Calculations on NaSi2N3 [Cmc21] with PET-MAD-S 1.6 (machine-learned potential) yield an average volume per atom of 10.5 A^3/atom. Measurements on NaSi2N3 (Cmc21) find a volume of 10.59 Å³/atom (293 K, diffraction).
With DFT-PBEsol, we obtain for Sb substituting for Se in RbAu3Se2 [#164] (doped with 16.7% antimony) an average distance from the impurity site to the 3 nearest atoms of 2.623 Å.
Calculations on the (11-20) facet of HfZrCN [#160] (9.7 Å slab) with DFT-r2SCAN yield a DOS near E_F (about ±0.2 eV) of 0.352 states/eV per atom.
With DFT-PBE, we obtain for ordered Sn0.5Ge0.5O2 [#14] a calculated bandgap energy of 0.78 eV.
Calculations on the (110) facet of ordered TiGa0.5Al0.5 [#47] (11.6 Å slab) with vdW-DF-cx (remark: doubtful: it includes the strain energy of another functional's geometry) yield a surface energy per unit area of 1.99 J/m².
Calculations on HfPtS2Se2 [#44] with DFT-PBE yield a calculated widest gap in the density of states around E_F of 0.393 eV and a calculated gap between the highest occupied and lowest unoccupied levels of 0.393 eV.
Calculations on a two-dimensional structure of ordered Mg0.5Zn0.5Cl2 [#12] (2-layer-thick film) with DFT (LDA) yield a VBM depth below vacuum of 8.06 eV.
With RPBE, we obtain for the (11-20) surface of Zn4S3Te [P3m1] (7.8 Å film) a VBM depth below vacuum of 5.44 eV.
Calculations on Sn substituting for Ga (site 2 of 4) in ordered Ga0.5Al0.5N [#160] (doped with 8.33% tin) with DFT-PBEsol (remark: doubtful) yield a M_tot per cell of 0.277 μB and a largest single-site spin moment (m_max) of 0.029 μB.
Calculations on Nb substituting for Ta in VTaC2 [#166] (1 of 7 replaced) with MACE-MPA-0 (machine-learned potential) yield a substitutional energy of 0.29 eV.
With DFT-PBE, we obtain for the (110) facet of zinc-blende gallium nitride (8.0 Å slab) a calculated bandgap energy of 1.42 eV. When bulk GaN (cubic, F-43m) is measured, the band gap is 3.3 eV.
With rev-vdW-DF2, we obtain for Br substituting for Se (site 2 of 3) in PtSeTe [#8] (1 of 9 replaced) a DOS near E_F (about ±0.4 eV) of 0.381 states/eV per atom.